TaV3Pd4 (space group I4mm) was studied in PBEsol, where its volume equals 14.5 Å³ per atom.
ZnMn2SnO6 (space group R3) was studied in SCAN+rVV10, where its calculated widest gap near the Fermi level equals 0.771 eV and its calculated gap between filled and empty levels equals 0.437 eV.
Within PBEsol, a neutral selenium antisite on the tin site (Se_Sn) (next to 2 S, 2 Se and 2 Te) in Sn2SSeTe2 (space group C2/m) (vs. pure elements, 36 atoms/cell) is found to have a formation energy of 1.38 eV.
Within PET-OMat-S+D3(BJ) (machine-learned potential), arsenic replacing nitrogen (As_N) (site 1 of 3) in In2NP (space group P3m1) (site fraction 1/9) is found to have a substitution energy of -0.71 eV.
Within r2SCAN+D3(BJ), an ultrathin sheet of Sb4Se3Te3 (space group Cm) (1L) (remark: doubtful) is found to have an ionization energy of 5.27 eV.
Within optB88-vdW, bismuth replacing selenium (Bi_Se) (3-fold site) in ScSe5 (space group Cmcm) (site fraction 1/30) (remark: doubtful) is found to have a density of states within about 0.4 eV of the Fermi level of 0.206 states/eV per atom.
A (0001) thin film of YbAl2Ge2 (≈14 Å thick, Al → In substitution at the outermost Al sites) was studied in r2SCAN (remark: doubtful), where its density of states within about 0.2 eV of the Fermi level equals 0.150 states/eV per atom.
Within HISS, gallium replacing selenium (Ga_Se) in AuCuSeS3 (space group P21/m) (12.5% Ga doping) is found to have a calculated widest gap near the Fermi level of 0.552 eV, a calculated gap between filled and empty levels of 0.552 eV and a largest spin moment on one atom of 0.160 μB.
A neutral aluminum monovacancy (V_Al) (site 5 of 9) in Pt4NiCuAl9 (space group P1) (vs. pure elements, 45 atoms/cell) was studied in r2SCAN+SOC (remark: doubtful: it includes the strain energy of another functional's geometry), where its formation energy equals 2.65 eV.
WO2F2 (space group Cc) was studied in HSE06, where its calculated band gap equals 3.62 eV.
Ti2NbSn (space group Ama2) was studied in PET-OMat-S (machine-learned potential) (remark: without LO-TO splitting), where its highest zone-center phonon equals 286 cm⁻¹.
Within optPBE-vdW, the (11-20) surface of Hf2ZrTiN4 (space group R-3m) (6.3 Å film) is found to have a work function of 3.58 eV.
An ultrathin sheet of ZrS2 was studied in PBEsol, where its ionization energy equals 6.38 eV.
LaFAt2 (space group R3m) was studied in rVV10 (remark: doubtful), where its electron effective mass equals 1.28 electron masses.
MgTiO3 (space group P-1) was studied in PBEsol, where its volume equals 14.2 Å³ per atom. In experiments on MgTiO3 (R-3), the volume is 10.25 Å³/atom (diffraction).
Within HISS, KGa3 (space group F222) is found to have a calculated widest gap near the Fermi level of 0.650 eV and a calculated gap between filled and empty levels of 0.650 eV.
The (100) facet of Ga3Al2Sb5 (space group C2) (t_film = 14.5 Å) was studied in HISS, where its ionization energy equals 5.32 eV.
Within LDA, a neutral silicon monovacancy (V_Si) in TiCuGeSi (space group P4/nmm) (32-atom simulation cell) is found to have a density of states within about 0.4 eV of the Fermi level of 0.490 states/eV per atom.
The (10-10) facet of Ni2Cu7 (space group P-31m) (t_film = 3.7 Å) was studied in r2SCAN+SOC, where its work function equals 4.38 eV.
A neutral scandium monovacancy (V_Sc) in LuScB2O6 (space group R-3) (40-atom simulation cell) was studied in PBEsol, where its net spin moment of the cell equals 2.983 μB and its largest spin moment on one atom equals 0.199 μB.
Within mTASK, Sc3Ga4AlAs8 (space group Pm) (remark: doubtful) is found to have a hole mass (harmonic mean over directions) of 0.266 m_e.
Within HSE06, RbCdInIBr5 (space group P1) is found to have a formation energy of -1.20 eV per atom.
Within r2SCAN+rVV10+SOC, the (10-10) facet of Ru4Pt (space group P63/mmc) (t_film = 4.7 Å) is found to have a density of states within about 0.2 eV of the Fermi level of 1.234 states/eV per atom.
Co7Pd4Ni5 (space group Pmm2) was studied in PET-OMat-S (machine-learned potential), where its formation energy equals 0.06 eV per atom.